RuAl2 in No. 123 | GGA-PBEsol | lattice constant a: 4.180 Å | lattice parameter c: 2.839 Å
ordered Hf0.5Zr0.5O2 in No. 7 | GGA-PBEsol | lattice constant a: 5.056 Å | unit-cell edge length b: 5.034 Å | lattice parameter c: 5.242 Å
TaTi3Si3Ge in Pmm2 | r²SCAN | lattice constant a: 3.597 Å | unit-cell edge length b: 4.482 Å | lattice parameter c: 7.513 Å
ordered Cd0.5Zn0.5Se0.5Te0.5 in No. 25, substitutional As on the Se site (As(Se)), 1/8 substitution | GGA-PBE | lattice constant a: 4.297 Å | unit-cell edge length b: 4.379 Å | lattice parameter c: 6.264 Å | average distance from the dopant site to its 4 nearest neighbors: 2.526 Å | relative change in mean atomic volume: -0.344 %
In2Ga4P5As in No. 1 | GGA-PBEsol | lattice constant a: 3.952 Å | unit-cell edge length b: 6.534 Å | lattice parameter c: 10.49 Å
Ba3ZrRu2O9 in No. 194 | GGA-PBE | lattice constant a: 5.838 Å | lattice parameter c: 14.40 Å [measured: a = 5.783, c = 14.251 Å (diffraction)]
CdZn2S3 in No. 119 | GGA-PBE | lattice constant a: 3.942 Å | lattice parameter c: 16.97 Å | mass per unit volume: 4.275 g/cc | mean NN distance: 2.398 Å | shortest interatomic distance: 2.368 Å
ordered HfS0.5Se1.5 in No. 156, substitutional I on the S site (I(S)), 1/4 substitution | PBE+D3(BJ) | lattice constant a: 3.695 Å | lattice parameter c: 12.34 Å | average distance from the dopant site to its 3 nearest neighbors: 2.940 Å | relative change in mean atomic volume: 2.902 %
Mo3C2P in R32, B substituting for C, 1 in 8 | GGA-PBE | lattice constant a: 5.281 Å | lattice parameter c: 8.884 Å | average distance from the dopant site to its 6 nearest neighbors: 2.315 Å | relative change in mean atomic volume: 0.544 %
ordered InP0.25As0.75 in No. 25, at a (001) biaxial strain of +3.6% | GGA-PBE | lattice constant a: 4.492 Å | unit-cell edge length b: 8.998 Å | lattice parameter c: 5.879 Å
C14 ScFe2 in No. 194, substitutional Mn on the Fe site (Mn(Fe)) (site 1 of 2), 12.5% Mn doping | GGA-PBEsol | lattice constant a: 4.829 Å | lattice parameter c: 7.876 Å | average distance from the dopant site to its 6 nearest neighbors: 2.418 Å | relative change in mean atomic volume: -0.380 %
HfMoSe4 in No. 164 | PBE+D3(BJ) | lattice constant a: 3.455 Å | lattice parameter c: 25.36 Å
FeB-type TiSi in Pnma | r²SCAN | lattice constant a: 6.509 Å | unit-cell edge length b: 3.634 Å | lattice parameter c: 4.991 Å [measured: a = 6.55, b = 3.64, c = 4.99 Å (published cell of synthetic TiSi, on the paper's own axes)]
rock-salt HfN | DFT-LDA | lattice constant a: 4.468 Å | mass per unit volume: 14.34 g/cc | mean NN distance: 2.234 Å | mean interatomic distance between hafnium and its 6 nearest neighbouring atoms: 2.234 Å [measured: a = 4.51 Å (cubic, combustion-synthesized powder), density 13840 kg/m³]
luzonite-type In0.25Ga0.75As, substitutional Zn on the Ga site (Zn(Ga)), 1/12 substitution | r²SCAN | lattice constant a: 5.774 Å | average distance from the dopant site to its 4 nearest neighbors: 2.457 Å | relative change in mean atomic volume: -0.261 %
ordered In0.5Al0.5As0.5Sb0.5 in No. 156 | DFT-LDA | lattice constant a: 4.261 Å | lattice parameter c: 7.084 Å
MgMnO3 ilmenite, substitutional Zn on the Mg site (Zn(Mg)), 1/8 substitution | r²SCAN | lattice constant a: 4.932 Å | lattice parameter c: 13.71 Å | average distance from the dopant site to its 6 nearest neighbors: 2.119 Å | relative change in mean atomic volume: 0.218 %
chalcopyrite CdSiAs2 | GGA-PBE | lattice constant a: 5.978 Å | lattice parameter c: 11.10 Å | mass per unit volume: 4.863 g/cc | mean NN distance: 2.465 Å | shortest interatomic distance: 2.396 Å [measured: a = 5.885, c = 10.881 Å (experimental value quoted from earlier work), density 5.12 g/cm³ (chalcopyrite, 298 K, X-ray)]
Cs2ReCl6 in Fm-3m | r²SCAN | lattice constant a: 10.35 Å [measured: a = 10.151 Å (7 K, powder X-ray diffraction)]
Cd3Se2Te in Cmc21, Cl substituting for Se, 1 in 12 | r²SCAN | lattice constant a: 13.41 Å | unit-cell edge length b: 7.722 Å | lattice parameter c: 7.244 Å | average distance from the dopant site to its 4 nearest neighbors: 2.834 Å | relative change in mean atomic volume: 1.247 %
RhAlO3 in No. 194, substitutional N on the O site (N(O)) (4-fold site), 5.56% N doping | GGA-PBEsol | lattice constant a: 3.121 Å | lattice parameter c: 11.75 Å | average distance from the dopant site to its 4 nearest neighbors: 1.995 Å | relative change in mean atomic volume: 0.319 %
Rb2N2O3S3 in No. 6 | GGA-PBEsol | lattice constant a: 5.498 Å | unit-cell edge length b: 6.045 Å | lattice parameter c: 6.605 Å | mass per unit volume: 2.614 g/cc | mean NN distance: 1.746 Å | β angle of the conventional unit cell: 96.94 °
InGa2As3 in Imm2 | GGA-PBEsol | lattice constant a: 4.112 Å | unit-cell edge length b: 12.33 Å | lattice parameter c: 5.821 Å | mass per unit volume: 5.389 g/cc | mean NN distance: 2.487 Å | shortest interatomic distance: 2.463 Å
beta-SiC, substitutional Ge on the Si site (Ge(Si)), 1/16 substitution | GGA-PBEsol | lattice constant a: 4.372 Å | average distance from the dopant site to its 4 nearest neighbors: 1.959 Å | relative change in mean atomic volume: 0.873 %
In2GaN3 in No. 156 | GGA-PBEsol | lattice constant a: 3.411 Å | lattice parameter c: 16.71 Å
RbFe2As2 in No. 139 | GGA-PBEsol | lattice constant a: 3.694 Å | lattice parameter c: 14.51 Å | mass per unit volume: 5.819 g/cc | mean NN distance: 2.536 Å | shortest interatomic distance: 2.310 Å [measured: a = 3.871, c = 14.464 Å (tetragonal ThCr2Si2 type, 300 K, powder X-ray diffraction)]
VS2 in No. 164 | PBE+D3(BJ) | lattice constant a: 3.138 Å | lattice parameter c: 5.610 Å | mass per unit volume: 3.993 g/cc | mean NN distance: 2.331 Å | average spacing between neighboring layers: 5.610 Å [measured: a = 3.29, c = 5.66 Å (octahedral, metal-rich sample)]
ordered Zn0.75Hg0.25S0.5Te0.5 in No. 156, substitutional Cl on the S site (Cl(S)) (next to 4 Zn), 25% Cl doping | GGA-PBEsol | lattice constant a: 4.225 Å | lattice parameter c: 13.46 Å | average distance from the dopant site to its 4 nearest neighbors: 2.524 Å | relative change in mean atomic volume: 3.739 %
PdZrWS6 in Cm | PBE+D3(BJ) | lattice constant a: 11.36 Å | unit-cell edge length b: 3.260 Å | lattice parameter c: 9.797 Å | mass per unit volume: 5.727 g/cc | mean NN distance: 2.400 Å | β angle of the conventional unit cell: 113.4 °
Ge3SiO8 in Cmmm, N substituting for O (site 3 of 3), 1 in 16 | r²SCAN | lattice constant a: 6.173 Å | unit-cell edge length b: 6.189 Å | lattice parameter c: 5.670 Å | average distance from the dopant site to its 3 nearest neighbors: 1.884 Å | relative change in mean atomic volume: 0.979 %
Pb2Sn4S3Se3 in Pm | GGA-PBEsol | lattice constant a: 7.214 Å | unit-cell edge length b: 4.168 Å | lattice parameter c: 10.21 Å
In2GaAlO4 in P-3m1, Sn substituting for Ga, 1 in 4 | GGA-PBEsol | lattice constant a: 2.973 Å | lattice parameter c: 13.26 Å | average distance from the dopant site to its 6 nearest neighbors: 2.057 Å | relative change in mean atomic volume: 4.028 %